Simulation summary

We ran revPBE on orthorhombic AlGa2P3 (Cmc21, no. 36) and found that its hole mass (harmonic mean over directions) is 0.334 m_e. We ran LAK on CsCl-type PdMg (Pm-3m, no. 221) (+3% uniaxial strain along [001], other dimensions held) and found that its density of states within about 0.2 eV of the Fermi level is 0.418 states/eV per atom and its uniaxial stress, positive in tension is 2.037 GPa. When monoclinic ordered Mg0.25Zn0.75Se (Cm, no. 8) is calculated with HSE06@PBE, the calculated band gap is 2.3 eV. When Ga3NO3 (P63/m) is calculated with HSE06@PBE, the calculated smallest direct gap is 1.444 eV. When rhombohedral ordered Hg3P0.5As1.5 (R-3m, no. 166) is calculated with DFT-PBEsol (remark: doubtful), the volume is 26 Å³/atom. We ran DFT-PBEsol on BaSc2HfO6 (P4/mmm) and found that its mean electron effective mass is 0.57 m_e. When trigonal Al2ScIn3N6 (P31m, no. 157) is calculated with GW (G₀W₀@PBE), the calculated smallest direct gap is 1.921 eV. We ran PET-OMAD-S (machine-learned potential) on hexagonal AgLiB2 (P-6m2, no. 187) (at 6 GPa) and found that its volume is 11 Å³/atom. When monoclinic ordered Ga0.75Al0.25As (Cc, no. 9) is calculated with DFT-PBEsol, the formation energy is -0.3 eV/atom. When rhombohedral bismuth selenide (R-3m, no. 166) is calculated with GFN1-xTB (tight binding), the volume is 26 Å³/atom. Measurements on it find a volume of 28.38 Å³/atom (diffraction). We ran DFT-PBEsol on PFeO3 (P4mm) (at 5 GPa) and found that its lattice constant a is 3.335 Å, its lattice constant c is 4.840 Å, its density is 4.159 g/cm³, its mean distance to the nearest neighbour is 1.838 Å and its mean distance from the Fe site to its 5 nearest neighbours is 1.937 Å. When rhombohedral ordered Ge0.5Si0.5C (R3m, no. 160) is calculated with GW (G₀W₀@PBE), the calculated band gap is 2.2 eV. When cubic AlMo6Ti (Pm-3, no. 200) is calculated with EAM (force field), the volume is 16 Å³/atom. We ran PBE+D3(BJ) on hexagonal ruthenium diselenide (P63/mmc, no. 194) and found that its density of states within about 0.2 eV of the Fermi level is 0.972 states/eV per atom, its shear modulus (Hill average) is 18.67 GPa, its Young's modulus (Hill average) is 50.33 GPa and its energy relative to the pyrite structure is 364.5 meV/atom. When monoclinic ordered Ge0.5Si0.5O2 (P21/c, no. 14) (+2.25% uniaxial strain along [001]) is calculated with DFT (r2SCAN), the longest distance from Ge to its first shell of neighbours is 1.897 Å and the mean transverse strain is -0.594 %. When tetragonal AgLuS2 (I41/amd, no. 141) (+1.6% biaxial strain in the (100) plane, other dimensions held) is calculated with HSE06@PBE, the calculated smallest direct gap is 3.459 eV. We ran DFT-PBEsol on TaNbP2 (P3m1) (remark: doubtful: it includes the strain energy of another functional's geometry) and found that its formation energy is -0.1 eV/atom. When orthorhombic CdCaAsI (Pmm2, no. 25) (+3% uniaxial strain along [001], other dimensions held) is calculated with DFT-PBEsol, the mean distance to the nearest neighbour is 2.759 Å, the shortest distance from Cd to its first shell of neighbours is 2.547 Å and the longest distance from Cd to its first shell of neighbours is 2.547 Å. When ZrSi2O6 (C222) is calculated with LAK (remark: doubtful), the hole mass (harmonic mean over directions) is 1.954 m_e. We ran DFT (LDA) on rhombohedral CSi11 (R3, no. 146) and found that its density is 2.518 g/cm³, its mean distance to the nearest neighbour is 2.144 Å, its lattice constant a is 6.347 Å, its lattice constant c is 18.20 Å and its mean distance from the C site to its 4 nearest neighbours is 1.952 Å. We ran DFT-PBEsol on tetragonal SbSe3 (P4/mmm, no. 123) (remark: doubtful) and found that its mean Fermi velocity is 10.58 10⁵ m/s. When CoFePt3Ni3 (P-4m2) is calculated with DFT-PBEsol (remark: doubtful: it includes the strain energy of another functional's geometry), the formation energy is -0.1 eV/atom. We ran revPBE on Ti3AlB (Pm-3m) and found that its density of states within about 0.2 eV of the Fermi level is 0.612 states/eV per atom. We ran GW (G₀W₀@PBE) on HfSiO4 (Cmmm) (at 6 GPa) and found that its calculated smallest direct gap is 3.804 eV.